Task: estimate the optPBE-vdW result for FeO2Br [C2/m, #12] (on the lattice of FeO2I).
Answer: largest spin moment on one atom 3.704 μB

Q: What does PBEsol give for manganese(II) sulfate [Cmcm, #63] (-3.6% biaxial strain in the (001) plane, other dimensions held)?
A: The largest spin moment on one atom is 4.077 μB, the energy relative to the unstrained cell is 18.67 meV/atom and the mean in-plane stress, positive in tension is -7.446 GPa.
In experiments on unstrained MnSO4 (orthorhombic, Cmcm), the ordered moment is 4.8 μB (for Mn, 4.2 K).

Q: What does r2SCAN0 give for CuGeF4 [C2/c] (at 6 GPa)?
A: The largest spin moment on one atom is 0.853 μB.

Q: What does TASK give for Mg2Mn2S3Se [R3m] (remark: not the ground state)?
A: The largest spin moment on one atom is 4.551 μB.

Task: estimate the HSE06 result for CrAlF6 [P4/mmm, #123] (spins parallel).
Answer: largest spin moment on one atom 2.378 μB

Task: estimate the r²SCAN result for TiCr2MnO8 [Cm, #8].
Answer: largest spin moment on one atom 2.537 μB

Task: estimate the v2-sregTM result for α-NiMoO4 [C2/m] (+1.6% biaxial strain in the (100) plane).
Answer: largest spin moment on one atom 1.628 μB
As measured, unstrained NiMoO4 (C2/m) has an ordered moment of 1.45 μB (for Ni, 1.5 K, neutron powder diffraction).

Q: What does HSEsol give for Y2MnS4 [Fd-3m, #227]?
A: The largest spin moment on one atom is 4.455 μB.

Q: What does HSE06 give for SnB2VO6 [R-3, #148]?
A: The largest spin moment on one atom is 0.998 μB.

Task: estimate the LDA result for C12H8Br2CuN4 [P-1, #2].
Answer: largest spin moment on one atom 0.452 μB

Q: What does LDA give for C30H15IN9 [P1, #1] (at 1 GPa)?
A: The largest spin moment on one atom is 0.000 μB.

Task: estimate the vdW-DF2 result for CrSiO3 [Pmma] (spins parallel).
Answer: largest spin moment on one atom 3.575 μB

Task: estimate the PBEsol+SOC result for BiCrF6 [R-3].
Answer: largest spin moment on one atom 2.790 μB and largest orbital moment on one atom, in size 0.063 μB

Task: estimate the SCAN result for SrRuTeO6 [P312, #149] (-2.25% biaxial strain in the (0001) plane).
Answer: largest spin moment on one atom 1.490 μB

Q: What does HISS give for UBiTe [P4/nmm, #129] (+3% biaxial strain in the (001) plane)?
A: The largest spin moment on one atom is 2.795 μB.

Task: estimate the r²SCAN result for CoTi2VO6 [R3].
Answer: largest spin moment on one atom 2.560 μB